First-principles data

Compound, Symmetry, Method, Bulk modulus [GPa], experiment
Ba2NbMoO6, Pm-3m, r2SCAN, 174, -
ScFe2Ge, P63/mmc, r2SCAN, 87, -
Ti3CoC4, Cmmm, r2SCAN, 268, -
MnFe2NiAl2, Amm2, PBEsol, 184, -
MgSc2ZrO6, R3, r2SCAN, 174, -
LiTa3N4, Pnnm, r2SCAN, 290, -
titanium(III) oxide, C2/c, r²SCAN+U, 193, "Ti2O3 (R-3c): bulk modulus = 206 GPa (powder, synchrotron X-ray diffraction in a diamond anvil cell)"
CoTiN, P4/nmm, PBEsol, 253, -
Sc6Os7Al16, Fm-3m, r2SCAN, 151, -
Li2BaMn4N4, I4/mmm, r2SCAN, 95, -
Ta8MnB18, R-3m, r2SCAN, 300, -
Ba6Ni5O15, R32, r²SCAN+U, 109, -
NaNi4O8, C2/m, r2SCAN, 150, -
lanthanum aluminate, P-1, r2SCAN, 90, LaAlO3 (R-3c): bulk modulus = 190 GPa
V2Pd4Au, C2/m, r2SCAN, 170, -
Ag2SnTe3, P-3m1, r²SCAN+rVV10, 48, -
nickel(III) oxide, Fdd2, r²SCAN+U, 185, -
ScAlO3 perovskite, Pnma, r2SCAN, 134, "bulk modulus = 232 GPa (orthorhombic perovskite, 298 K)"
LuFe4P2, P42/mnm, r2SCAN, 138, -
PbPdSe, P213, r2SCAN, 85, -
BaSn2S2, P-3m1, r²SCAN+rVV10, 39, -
Co3Pd, P63/mmc, r2SCAN, 204, -
ScOsO4, P2/c, r2SCAN, 198, -
TiC10, Cmmm, r2SCAN, 200, -
Rb2SrMn4P4, I4/mmm, r²SCAN+rVV10, 33, -
Sr2La2Mn3AlSi4B12, C2, r2SCAN, 116, -
FeRhO3, R-3, r²SCAN+U, 225, -
lithium iron(III) pyrophosphate, Aem2, r²SCAN+U, 43, -
aluminum metaborate, C2/c, r2SCAN, 238, -
Sc2FeRh, Fm-3m, r2SCAN, 114, -
TaNiB, Pnma, PBEsol, 293, -
manganese orthotitanate, Imma, r²SCAN+U, 153, -